DFT results

When GeS (Pnma) is measured, the formation enthalpy is -69 kJ/mol (298 K). orthorhombic GeS was studied in r2SCAN+rVV10, where its formation energy from the elements equals -0.28 eV/atom. NbCuCa2O6 (P2_1/c) was studied in DFT (r2SCAN), where its formation energy from the elements equals -2.56 eV/atom. Within hybrid DFT (HSE06), AgVMoS4 (Cmcm) is found to have a calculated band gap E_g of 0.83 eV. Within r2SCAN+U, the Fe3V2O12As(021) surface (Cmcm) (remark: may be polar) is found to have a specific surface energy of 0.88 J/m^2. AcNaOTe (P4/nmm) was studied in DD-RSH-CAM with spin-orbit coupling, where its offset of the lowest direct gap above the band gap calculated with DD-RSH-CAM equals 0.09 eV. In experiments on Sn2SrAs2 (R-3m), the volume is 27.27 Å³/atom (diffraction). Sn2SrAs2 (R-3m) was studied in DFT (r2SCAN), where its cell volume per atom equals 28.0 A^3/atom. Within r2SCAN+rVV10, Sn4Sr2Te2Se3S (P3m1) is found to have a cell volume per atom of 29.5 A^3/atom. Within r2SCAN+U, InNi7Ag23KF48 (P1) is found to have a formation energy from the elements of -1.64 eV/atom. Within DFT (r2SCAN), LaSI (Pbca) is found to have a formation energy from the elements of -2.21 eV/atom. Hf3SiO8 (I-42m) was studied in hybrid DFT (HSE06), where its calculated band gap E_g equals 6.31 eV. Within DFT (PBEsol), CsNb2O4 (Pmm2) (compare: mixture) is found to have a V_PBEsol of 15.78 A^3/atom, a PBEsol formation energy of -2.460 eV/atom and a highest PBEsol on-site magnetic moment of 0.00 μ_B. The (11-20) surface of CsLaThGeS2 (P3m1) was studied in r2SCAN+rVV10, where its specific surface energy equals 1.01 J/m^2. In2BaO4 (Fd-3m) was studied in DFT (r2SCAN), where its volumetric mass density equals 6.36 g cm⁻³, its energy above the convex hull of competing phases equals 65 meV per atom and its cohesive energy of the solid equals 4.71 eV/atom. Within RPBE, the Co2V3B4(010) surface (Immm) is found to have an O adsorption energy (RPBE) of -0.65 eV, an energy of adsorption of CO (GGA-RPBE) of -1.62 eV and a difference in adsorption energy (O minus CO) calculated with the RPBE functional of 0.97 eV. Within DFT (r2SCAN), the (110) surface of Sc6Ir2O (P21/c) is found to have a specific surface energy of 1.48 J/m^2. Within DFT (r2SCAN), Ba3Ag2Sc2O5Te2 (I4/mmm) is found to have a static ε_r of 23.3.